Computed values

compound; symmetry; system; functional; remark; maximum zone-center phonon frequency (no LO-TO splitting) [1/cm]; measured
orthorhombic ordered Ba0.25Ca0.75Se; Cmmm; same cell size and shape as BaCa3S4; r2SCAN meta-GGA; without LO-TO splitting; 263; -
rhombohedral SnIn2S; R-3m; -; r2SCAN meta-GGA; without LO-TO splitting; 134; -
rhombohedral HgCdSTe; R3m; -; r2SCAN meta-GGA; without LO-TO splitting; 282; -
tetragonal Be4Na4AsP3; I4mm; pressurized to 9 GPa; DFT (PBEsol); without LO-TO splitting; 633; -
rhombohedral Ga5P2As2Sb; R3m; pressurized to 3 GPa; DFT (PBEsol); without LO-TO splitting; 375; -
rhombohedral RaLi4Sb2; R-3m; -; r2SCAN meta-GGA; without LO-TO splitting; 358; -
zinc-blende Si0.5Ge0.5; -; +1.2% [001]/[110] shear strain; Tersoff (force field); without LO-TO splitting; 450; Si0.5Ge0.5 (diamond-type random alloy, Fd-3m): highest zone-centre phonon = 490 cm⁻¹ (film, 300 K, Raman scattering)
hexagonal Al6IrSi2; P-62m; -; MACE-MPA-0 (machine-learned potential); without LO-TO splitting; 329; -
rock-salt TlBr; Fm-3m; -; CHGNet 0.3.0 (machine-learned potential); without LO-TO splitting; 18; TlBr (Pm-3m): zone-centre TO phonon = 43 cm⁻¹ (table mostly at 300 K)
trigonal Zn5MgSe6; P3m1; same cell size and shape as MgZn5S6; DFT (PBEsol); without LO-TO splitting; 401; -
Heusler Fe2MnSi; -; uniaxial [001] strain of -1.5%; PET-OMat-S (machine-learned potential); without LO-TO splitting; 346; -
orthorhombic Ag3Pd5; Cmmm; uniaxial [010] strain of +1.6%; EAM (force field); without LO-TO splitting; 202; -
Mo2In3Sb; Fmm2; -; r2SCAN meta-GGA; without LO-TO splitting; 235; -
hexagonal BaO; P63/mmc; pressurized to 2 GPa; r2SCAN meta-GGA; without LO-TO splitting; 269; BaO (Fm-3m) at ambient pressure: highest zone-centre phonon = 146 cm⁻¹ (infrared TO mode)
tetragonal CdZnBe2Se4; I-4; -; HSE06 hybrid DFT; without LO-TO splitting; 509; -
tetragonal ordered Hf0.5Ti0.5Zn; P4mm; same cell size and shape as HfTiAg2; HSE06 hybrid DFT; "doubtful: differences from other cells or methods may come from unequal k-meshes, smearings or other settings; without LO-TO splitting"; 247; -
cubic GaNaCs2Cl6; Fm-3m; -; DFT (PBEsol); "doubtful; without LO-TO splitting"; 288; -
tetragonal Li4OBr2; I4/mmm; +2.25% uniaxial deformation along [110], cell otherwise fixed; HSE06 hybrid DFT; without LO-TO splitting; 540; -
orthorhombic GaZnHfMg; Pmmm; -; DFT (PBEsol); without LO-TO splitting; 296; -
D022 Pt3V; I4/mmm; +3% (100) biaxial strain, out-of-plane dimension fixed; MACE-MPA-0 (machine-learned potential); without LO-TO splitting; 142; -
tetragonal GaCoSr; P4/nmm; -; MACE-MPA-0 (machine-learned potential); without LO-TO splitting; 236; -
orthorhombic InAl2Y6Zn3; Immm; -; DFT (PBEsol); without LO-TO splitting; 260; -
orthorhombic V5Ge; Cmmm; pressurized to 5 GPa; r2SCAN meta-GGA; without LO-TO splitting; 343; -
cubic CoMgSb; F-43m; -; HSE06 hybrid DFT; without LO-TO splitting; 266; -
hexagonal Sr3Na3AsSb2; P-62m; pressurized to 1.5 GPa; DFT (PBEsol); without LO-TO splitting; 215; -
orthorhombic Ca3SiO; Imma; uniaxial [010] strain of -3.6%; PET-MAD-S 1.6 (machine-learned potential); without LO-TO splitting; 460; -
CdLu2SiO6; R-3; -; HSE06 hybrid DFT; without LO-TO splitting; 744; -
tetragonal NiSi; P4/nmm; same cell size and shape as PdSi; PET-OMat-S (machine-learned potential); without LO-TO splitting; 270; NiSi (Pnma): highest zone-centre phonon = 398 cm⁻¹ (film, Raman scattering at room temperature)
hexagonal RuBaTe; P-6m2; -; DFT (PBEsol); without LO-TO splitting; 221; -
orthorhombic In2AgNi2Pd; Cmmm; -; MACE-MPA-0 (machine-learned potential); without LO-TO splitting; 199; -
rhombohedral GaIrSrBa; R3m; -; DFT (PBEsol); without LO-TO splitting; 209; -
monoclinic AlIn2PSb2; Cm; pressurized to 1 GPa; HSE06 hybrid DFT; without LO-TO splitting; 419; -